formula & symmetry & system & method & remark & result & measured \\
\hline
V$_{3}$NbTa & Cm & at 12 GPa & r²SCAN+SOC & - & computed band-gap energy 0.00 eV & - \\
monoclinic In$_{2}$GaAlP$_{4}$ & Cm & - & PBEsol & - & lowest q = 0 optical phonon frequency ν$_{opt}$ (minus sign if imaginary) 60.41 cm⁻¹ & - \\
Ru$_{2}$W$_{3}$NbC$_{3}$ & P3m1 & - & HSE06 & - & computed band-gap energy 0.00 eV & - \\
stannite CZTS & - & +3% uniaxial strain along [100], other dimensions held & PET-OMat-S (machine-learned potential) & - & E$_{strain}$ 5.138 meV/atom; uniaxial stress σ (positive in tension) 2.649 GPa & - \\
Ca$_{2}$Ba$_{2}$Sb$_{2}$O & I4/mmm & - & r²SCAN & doubtful & lattice thermal conductivity κ$_{L}$ along c at room temperature 1.453 W/mK & - \\
IrPt$_{3}$Si$_{2}$ & P$\bar{4}$m2 & - & AM05 & - & mean density of states in a window of roughly ±0.2 eV centred on E$_{F}$ 0.149 states/eV per atom & - \\
Rb2Pd3Se4 & Fmmm & - & AM05 & doubtful & harmonic mean of the directional hole effective masses 1.701 m_e & - \\
SrZnO2 & R-3m & -2.4% biaxial strain in the (0001) plane & PBEsol & - & E$_{strain}$ 7.199 meV/atom; direction-averaged in-plane stress σ$_{ip}$ (positive for tension) -2.366 GPa & - \\
Ni$_{2}$RhTi & I4/mmm & on the lattice of TiRhCu2 & PBEsol & - & net spin moment 0.23 Bohr magnetons per atom & - \\
RuCaSr$_{2}$O$_{6}$ & I4/m & - & mBEEF & - & mean density of states in a window of roughly ±0.2 eV centred on E$_{F}$ 0.278 states/eV per atom; spin polarization around the Fermi energy 99.98 %; highest spin magnetic moment among all atomic sites 1.388 μB & - \\
Sc2Te3 & R-3 & - & r²SCAN & - & cell volume per atom 30.6 Å3/atom & Sc2Te3 (Fddd): volume = 29.41 Å³/atom (298 K, diffraction) \\
Pd$_{5}$Mn & Cmmm & - & PET-OMat-S (machine-learned potential) & without LO-TO splitting & top zone-centre optical mode 205 cm⁻¹ & - \\
AlWSeS$_{3}$ & Amm2 & - & r²SCAN & - & highest Gamma-point phonon wavenumber of the calculated cell 447.0 cm⁻¹ & - \\
In$_{2}$Au$_{2}$Ba & I4/mmm & - & HSE12s & without LO-TO splitting & top zone-centre optical mode 134 cm⁻¹ & - \\
SnSiO4 & Cmmm & at 10 GPa & r²SCAN & without LO-TO splitting & top zone-centre optical mode 908 cm⁻¹ & - \\
SrRbCsS$_{2}$O$_{8}$ & R3m & - & SevenNet-l3i5 (machine-learned potential) & - & lowest q = 0 optical phonon frequency ν$_{opt}$ (minus sign if imaginary) -47.60 cm⁻¹ & - \\